When Cd3Sn3S2Se4 [P-3m1, trigonal] is calculated with PBEsol, the average volume per atom is 23 Å3/atom.
We ran PBEsol on CaLa2Se3 [P-3m1, trigonal] (using the BaLa2Se3 cell parameters) and found that its ρλ along the c-axis is 104.1 10⁻¹⁶ Ω m².
When tetraarsenic triselenide (As4Se3) [R-3m, rhombohedral] (at 1.5 GPa) is calculated with rVV10 (remark: without LO-TO splitting), the highest-frequency Γ mode without LO–TO splitting is 256 cm⁻¹.
Experimentally, Mg3NSb (Pm-3m) has a smallest direct gap of 1.3 eV (film, 295 K, optical absorption onset). We ran GLLB-SC on cubic antiperovskite Mg3NSb (at 15 GPa) and found that its calculated E_gap is 2.1 eV.